First-principles data

- Al2SrTe4 (I422, No. 97), on the lattice of BaAl2Te4: PET-OMat-S (machine-learned potential) lowest optical phonon frequency at Γ (imaginary shown as negative) 33.80 cm-1
- O8Te2Zr, sheet: HSE06@PBE computed min. direct gap 4.762 eV
- Co2Ge4NiPd (Pm, No. 6): PBEsol heat of formation -0.37 eV per atom
- O4SiZr (P4/mmm, No. 123): SevenNet-l3i5 (machine-learned potential) mean atomic volume 9.6 Å^3/atom [experiment: O4SiZr (I41/amd): volume 10.90 Å³/atom (diffraction)]
- B2 MnZn: SevenNet-l3i5 (machine-learned potential) heat of formation 0.03 eV per atom
- CuIrNiRu (Pmm2, No. 25), -1.5% uniaxial strain along [100], other dimensions held: PBE computed bandgap energy 0.00 eV
- CPb2Si (Cm, No. 8): WC electronic DOS in a window of about ±0.2 eV centered on the Fermi energy 0.364 states/eV per atom
- C5NbTa2W2 (C2/m, No. 12), +0.75% uniaxial strain along [001]: r2SCAN d_max from W to its first coordination shell 2.324 Å, mean transverse normal strain -0.224 %
- CoFeNi (P3m1, No. 156): PBEsol magnetization M 1.57 Bohr magnetons per atom [experiment: Fe0.3333Co0.3333Ni0.3333 (alloy, Fm-3m): saturation moment per atom 1.7 μB (5 K, SQUID magnetometry)]
- ordered WGe0.2Si1.8 (Imm2, No. 44): PBEsol d_max from W to its first coordination shell 2.675 Å
- Ba2CuCrF8 (Fmmm), +1.5% biaxial strain in the (100) plane: PBE computed bandgap energy 0.00 eV
- Ba2BiSbO6 (Fm-3m), +2% uniaxial strain along [111]: PBE computed bandgap energy 1.58 eV
- CaCdF4 (P4/mmm), +0.8% biaxial strain in the (100) plane: GW (G0W0@PBEsol) computed min. direct gap 7.120 eV
- Nb2O9Pb3Zr (P4/mmm, No. 123), -1% biaxial strain in the (001) plane: PBEsol mean atomic volume 13.3 Å^3/atom
- ordered In0.75Ga0.25P0.5As0.5 (Pm, No. 6): PBE mean atomic volume 26.8 Å^3/atom
- delafossite AgN2Ta, +2% biaxial strain in the (0001) plane: r2SCAN mean atomic volume 13.9 Å^3/atom
- TiSSe, sheet: PBE electron affinity (EA) 5.70 eV
- ordered Rb0.25Cs0.75Br0.25I0.25Cl0.5 (P4/mmm, No. 123): PBE mean atomic volume 49.0 Å^3/atom
- AlB5P6 (P-62m): LDA harmonic average of the effective mass of holes over crystal directions 0.650 m_e
- MoO5W (Amm2, No. 38): LDA mean atomic volume 12.9 Å^3/atom
- rorisite (CaClF) (P4/nmm, No. 129), +3.6% biaxial strain in the (100) plane: PBE mean atomic volume 18.6 Å^3/atom [experiment: unstrained CaClF (P4/nmm): volume 17.23 Å³/atom (diffraction)]
- PtPbSTe (R3m): MACE-MPA-0 (machine-learned potential) single-crystal elastic constant C44 8.70 GPa, VRH Poisson's ratio 0.420, longitudinal acoustic velocity (polycrystalline average) 2.673 km/s, aggregate shear-wave velocity V_S 0.995 km/s, elastic Debye temperature θ_D 116.0 K
- MoTe2, sheet: PBEsol (remark: doubtful) conduction-band effective mass 0.57 m_e
- GaSb (Fm-3m): PBEsol mean atomic volume 23.1 Å^3/atom
- Br4Cr4OS3, sheet: HSE03 magnetization M 1.00 Bohr magnetons per atom
- BiLi2NbO6 (R-3, No. 148), +3% uniaxial strain along [0001], other dimensions held: PBEsol conduction-band effective mass 0.75 m_e
- SrRuS3 (Imma): PBE+rVV10L electronic DOS in a window of about ±0.2 eV centered on the Fermi energy 0.770 states/eV per atom, spin polarization near the Fermi level -33.31 %, maximum atom-resolved spin moment 1.027 μB
- CuPt-ordered Ga2PAs (R3m): PET-OMat-S (machine-learned potential) heat of formation -0.37 eV per atom
- ordered SnZr0.5Ti0.5O3 (Pmm2, No. 25), on the lattice of Pb2ZrTiO6: HSE06 computed bandgap energy 2.63 eV
- ordered Sc0.5In0.25Al0.25N (Pmmm, No. 47), +1.5% biaxial strain in the (001) plane: PBEsol mean atomic volume 11.1 Å^3/atom
- CN5V5Zr (P3m1, No. 156): TPSS electronic DOS in a window of about ±0.4 eV centered on the Fermi energy 0.422 states/eV per atom
- NaLaHf2O6 (Fm-3m): revPBE (remark: doubtful: it includes the strain energy of another functional's geometry) heat of formation -2.98 eV per atom